* Mg2IrCu3 (R-3m): LDA DOS within ~0.2 eV of E_F 0.411 states/eV per atom
* DyAg3Ga2 (P6/mmm): PBEsol+SOC net magnetic moment μ 0.77 Bohr magnetons per atom
* PtSeO4 (I-4), same cell size and shape as PtSO4: r2SCAN average nearest-neighbour interatomic distance 1.728 angstrom, average nearest-neighbor distance at the 4-coordinate Se site 1.675 angstrom
* TiRhAs (F-43m): PBEsol C44 75.88 GPa, ν_VRH 0.345, longitudinal sound speed in the polycrystalline material 5.767 km s⁻¹, speed of sound (shear waves, polycrystal) 2.807 km s⁻¹, Θ_D (elastic) 369.2 K
* V2PdN (R-3m): r2SCAN+rVV10 cell volume per atom 11.6 Å³/atom
* CsRbCaCl2Br2 (I4mm): PBEsol electron band mass 0.38 m0
* Ga2S3 (Imm2), +1% biaxial strain in the (001) plane, other dimensions held: HSE06 calculated direct gap E_g,dir 2.723 eV; vs experimental value: unstrained Ga2S3 (Cc): band gap 3.2 eV
* ordered Mg0.4Zn0.6S0.2Te0.8 (R3m): LDA cell volume per atom 27.6 Å³/atom
* PdAu3N (Pm-3m): LDA cell volume per atom 14.8 Å³/atom
* Ta2W4Mo (R-3m), [0001] axis strained uniaxially by +0.8%: PBEsol (remark: without LO-TO splitting) ω_max(Γ) 238 cm-1
* LiNbO3-type ZnTiO3, [1-100] axis strained uniaxially by +1.6%: LDA calculated direct gap E_g,dir 2.802 eV; vs experimental value: unstrained ZnTiO3 (R-3): band gap 3.06 eV
* L12 Fe3Ge: SevenNet-l3i5 (machine-learned potential) cell volume per atom 12.2 Å³/atom; vs experimental value: Fe3Ge (P63/mmc): volume 12.21 Å³/atom (diffraction)
* TaNbRu4Ni2 (I4/mmm): HSE06 cell volume per atom 13.5 Å³/atom
* Ag2In (Fd-3m): r2SCAN (remark: without LO-TO splitting) ω_max(Γ) 235 cm-1
* ordered ZnCl1.5Br0.5 (Pmm2): HSE06+D3(BJ) formation energy from the elements -1.31 eV/atom
* RuCuAl6 (Fm-3m): r2SCAN cell volume per atom 14.2 Å³/atom
* RbCsAg3AuP2 (Cm): r2SCAN (remark: doubtful) electron band mass 0.26 m0
* Pt6AuAs (Fm-3m), same cell size and shape as Pt6AuSb: LDA calculated electronic band gap 0.00 eV
* Heusler TiCu2Al, [110] axis strained uniaxially by -1.5%: HSE06 calculated electronic band gap 0.00 eV
* ZnIn2S2Te2 (P1): r2SCAN cell volume per atom 29.2 Å³/atom
* NaLaSnO4 (P4/nmm): PBEsol compression modulus 107 GPa
* Al3PSb2 (P3m1), +1.6% uniaxial strain along [0001]: r2SCAN (remark: without LO-TO splitting) ω_max(Γ) 428 cm-1
* Mg2CdZn3Se6 (P3m1): PBEsol formation energy from the elements -0.81 eV/atom
* V4C3 (Cmmm): vdW-DF2 DOS within ~0.2 eV of E_F 0.611 states/eV per atom
* MgLaCu2 (Fm-3m): r2SCAN (remark: without LO-TO splitting) ω_max(Γ) 202 cm-1
* BaFeRhP2 (I-4m2), +1% uniaxial strain along [001]: PBEsol cell volume per atom 18.4 Å³/atom
* PdNi (Pm-3m): r2SCAN DOS within ~0.2 eV of E_F 0.938 states/eV per atom, mean carrier speed at the Fermi energy 4.314 10⁵ m/s, spin polarisation near the Fermi level -76.76 %, highest spin moment of any atom 0.953 μ_B
* Ba2SrCaSe4 (P2/m): PBEsol wavenumber of the lowest-lying optical phonon at the Brillouin zone centre (negative if imaginary) 57.79 cm-1, direction-averaged optical dielectric constant 5.638, long-wavelength refractive index n_∞ averaged over polarisation directions 2.374
* BaGeS2 (Pm): PET-MAD-S 1.6 (machine-learned potential) cell volume per atom 26.6 Å³/atom
* Zn2Sn2GeO8 (C2): PBEsol cell volume per atom 11.7 Å³/atom
* NaScPb2O6 (R3): LDA (remark: doubtful: it includes the strain energy of another functional's geometry) formation energy from the elements -1.99 eV/atom
* RbZn4P3 (R-3m), same cell size and shape as KZn4P3: HSE06 calculated direct gap E_g,dir 1.224 eV